Computed values

- rock-salt HfN: DFT-PBE volume 11.7 Å³ per atom [experiment: volume 11.53 Å³/atom (diffraction)]
- ordered Hf0.5Ti0.5O2 (100) surface in C2/m, No. 12, 10.0 Å thick: WC ionization potential 5.78 eV
- CuSbPCl in P3m1, sheet, 3 layers: PBEsol+D3 (remark: doubtful) work function 6.33 eV
- rock-salt RbBr (001) surface in Fm-3m, No. 225, 10.2 Å thick: PET-MAD-S 1.6 (machine-learned potential) surface energy 0.13 J/m²
- TaNb5As3P3 in C2, No. 5, Se substitutional on P (next to 6 Nb), site fraction 1/9: PET-OMat-S (machine-learned potential) substitution energy 0.57 eV
- SnPb2SiGe4 in Amm2: PET-MAD-S 1.6 (machine-learned potential) bulk modulus 52 GPa
- CdSiN2 (11-20) surface in R3m, No. 160, 6.3 Å thick: DFT-PBEsol mean distance to the nearest neighbour 1.808 Å, distance between the film's outermost nuclei 5.620 Å, shortest distance between two atoms 1.646 Å
- ZrWN2 (11-20) surface in P-6m2, No. 187, 7.3 Å thick: BLYP work function 2.65 eV
- ordered W0.8Mo0.2 (010) surface in Fmmm, No. 69, 6.7 Å thick: PET-OMAD-S (machine-learned potential) surface energy 3.44 J/m²
- Fe2Co3Ni3 in Pmmm, No. 47: DFT (r2SCAN) spin polarisation near the Fermi level -61.46 %, largest spin moment on one atom 3.006 μB
- H4MnO2BrCl in Cm, No. 8: HSEsol (remark: not the ground state; doubtful: it includes the strain energy of another functional's geometry) energy of mixing from H4MnO2Cl2 and H4MnO2Br2 in the C2/m structure 2.942 meV/atom
- HfLiGa in P-6m2, No. 187: DFT (r2SCAN) calculated band gap 0.00 eV
- LiTiO2 in P4/mmm, N substituting for O (next to 4 Li and 2 Ti), 1 in 16: DFT-PBE density of states within about 0.4 eV of the Fermi level 0.270 states/eV per atom
- Sr2HfTiO6 in I4/m: DFT-PBE mean electronic relative permittivity 5.196, long-wavelength refractive index (mean over directions) 2.279, birefringence (extraordinary less ordinary index) 0.015
- WS2 in P63/mmc, No. 194, atomically thin sheet, 2-layer: rVV10 electron affinity 4.07 eV [experiment: WS2 (R3m): electron affinity 3.62 eV (film, 1 layer, inverse photoemission with UPS)]
- W3S5Se, neutral S vacancy defect (site 5 of 5) in a sheet, supercell of 27 atoms: DFT-PBE calculated widest gap near the Fermi level 1.236 eV, calculated gap between filled and empty levels 1.236 eV
- Ge2NPO in Cc: HSE06@PBE calculated smallest direct gap 3.320 eV
- Sb2Se3, Sn substitutional on Sb in a sheet, site fraction 1/14: DFT-PBEsol lattice constant a 3.995 Å, height between the outermost atoms 6.849 Å, mean distance from the doped site to its 6 nearest neighbours 2.875 Å, change in area per atom -0.151 %
- GeS, atomically thin sheet: HSE06@PBE ionization potential 5.53 eV
- AgCuAs2S2 in Pmn21, No. 31: PET-OMAD-S (machine-learned potential) lowest optical phonon at the zone centre (negative if imaginary) 17.77 cm⁻¹
- chalcopyrite BeSnAs2 (110) surface, 7.9 Å thick: PBEsol+D3(BJ) calculated smallest direct gap 0.914 eV
- ordered Ti0.5Zr0.5Sn0.5Si0.5O4 in P-1, No. 2: DFT-PBEsol (remark: doubtful: it includes the strain energy of another functional's geometry) energy of formation -2.65 eV per atom
- O3-NaScO2 (11-20) surface, 9.4 Å thick: DFT (LDA) electron affinity 1.76 eV
- Ni2B (101) surface in I4/mcm, No. 140, 4.9 Å thick: DFT (LDA) work function 5.00 eV
- MgZn2S2Se in P3m1, No. 156, I substitutional on Se, +1.5% biaxial strain in the (0001) plane (indexed on the ordered cell), 1 in 4: revTPSS (remark: doubtful: it includes the strain energy of another functional's geometry) substitution energy 1.97 eV
- FeSb2 in Pnnm, No. 58: DFT-PBE (remark: doubtful: it includes the strain energy of another functional's geometry) energy of formation -0.02 eV per atom [experiment: formation enthalpy -15.1 kJ/mol, or -0.0522 eV/atom (298 K)]
- C (110) surface in Fd-3m, No. 227, film thickness: 5.0 Å, termination: H: DFT-PBE surface energy relative to the bulk and H2 molecules -0.805 J/m²
- monoclinic ZrO2 (010) surface in P21/c, No. 14, 7.9 Å thick: DFT (LDA) ionization potential 3.89 eV
- ordered Ta0.5Nb0.5C (11-20) surface in R-3m, No. 166, 4.7 Å thick: DFT (r2SCAN) surface energy 3.46 J/m²
- ordered Mg0.5Cd0.5Sn0.5Si0.5O3 in R3, No. 146, Au substitutional on Mg, site fraction 1/4: DFT-PBE calculated widest gap near the Fermi level 0.914 eV, calculated gap between filled and empty levels 0.000 eV
- ordered Hf0.25Zr0.75O2 in P-4m2, No. 115, Y substitutional on Zr (site 2 of 2), site fraction 1/12: vdW-DF-cx (remark: doubtful: it includes the strain energy of another functional's geometry) substitution energy 2.12 eV
- 2H-AlN, Ga substitutional on Al, +2.4% biaxial strain in the (0001) plane, 1/36 doping: SevenNet-l3i5+D3(BJ) (machine-learned potential) substitution energy 1.87 eV